First-principles data

rhombohedral Bi₃Se₄ [R3̄m], two-dimensional crystal, layer count 2 by PBE+D3 -> energy of cleavage 0.39 J/m^2
TiSnSSe3 [Pm], sheet, 3 layers by r²SCAN+SOC -> E_vac − EF 5.88 eV
tetragonal LiSr₂ReO₆ [I4/m] by DFT-PBEsol -> mean atomic volume 12.1 Å3/atom
rhombohedral CrAl₃O₆ [R3], neutral vacancy on the aluminum sublattice (site 1 of 3), 40 atoms per supercell, pure elements as reference by DFT-PBE -> defect formation enthalpy ΔHf 7.05 eV
monoclinic In₂AlP₃(010) surface [Cc], 18.2 Å thick film by HSE06@PBE -> calculated minimum direct energy gap 2.248 eV
tetragonal Hf₃C₂N [I4/mmm] by MACE-MPA-0 (machine-learned potential) -> lowest q = 0 optical phonon frequency ν_opt (minus sign if imaginary) 129.4 1/cm
trigonal PbAs₂O₆ [P3̄1m] by MACE-MPA-0 (machine-learned potential) -> mean atomic volume 13.3 Å3/atom
Au3Cd [Pm-3m], (111) surface, 9.7 Å film by MS2 -> E_vac − EF 4.94 eV
rhombohedral BaScAlB₂O₇ [R3] by DFT-PBE -> mean electronic dielectric constant ε∞ 2.643, isotropically averaged refractive index n(λ → ∞) 1.626, double refraction (ne − no) -0.046
tetragonal Nd₂CuO₄ [I4/mmm] by DFT-PBEsol -> mean atomic volume 12.7 Å3/atom; vs experimental value: volume 13.57 Å³/atom (293 K, diffraction)
trigonal InGaPSb(112̄0) surface [P3m1], 4.2 Å thick film by DFT-PBE (remark: doubtful: it includes the strain energy of another functional's geometry) -> surface formation energy 0.35 J/m^2
trigonal Al₆SbAs₅(101̄0) surface [P31m], 18.3 Å thick film by HSE06@PBE -> calculated band gap Eg 1.92 eV
trigonal In₂GaAlSb₄ [P3m1] by DFT-PBEsol -> B0 47 GPa
tetragonal Cd₂HgS₃ [I4̄m2], chlorine-on-sulfur substitution (next to 4 Cd), 1 in every 15 substituted by DFT-PBEsol -> calculated largest spacing between adjacent energy levels near the Fermi level 0.409 eV, calculated occupied-unoccupied gap 0.000 eV
rhombohedral SnHfO₃ [R3̄], two-dimensional crystal, layer count 2 by HSE06@PBE -> calculated band gap Eg 3.45 eV
monoclinic In₂SeS [C2/m], two-dimensional crystal, 1 monolayer by MACE-MPA-0 (machine-learned potential) (remark: doubtful: it includes the strain energy of another functional's geometry) -> enthalpy of formation -0.48 eV per atom
rhombohedral Zr₃NbC₄ [R3̄m] by DFT-PBEsol -> density of electronic states g(E) within roughly 0.4 eV on either side of the Fermi level 0.249 states/eV per atom
3R-NbSe₂ by MACE-MPA-0 (machine-learned potential) (remark: doubtful: it includes the strain energy of another functional's geometry) -> enthalpy of formation -0.83 eV per atom
monoclinic Ge₃Sb₂Se₃Te₃ [Cm] by DFT (r2SCAN) -> electron band mass 0.19 m₀
monoclinic SnGeSe₄ [C2/m] by PBE+D3(BJ) -> enthalpy of formation -0.25 eV per atom
tetragonal NbSiAs(100) surface [P4/nmm], 7.0 Å thick film by DFT (r2SCAN) -> E_vac − EF 4.47 eV
orthorhombic TiNbO₄(100) surface [Cmmm], 6.7 Å thick film by DFT (r2SCAN) (remark: doubtful: the average over energy may be far from the value at the Fermi level itself, and can even change the other way) -> density of electronic states g(E) within roughly 0.2 eV on either side of the Fermi level 0.434 states/eV per atom
monoclinic Al₂Se₃(010) surface [Cc], 13.4 Å thick film by DFT (LDA) -> IP 6.22 eV
orthorhombic Nb₂AsP(010) surface [Imm2], 8.6 Å thick film by DFT-PBE -> nearest-neighbor distance averaged over all atoms 2.527 Å, z_max − z_min of the slab's atomic positions 7.083 Å, closest atom–atom distance 2.467 Å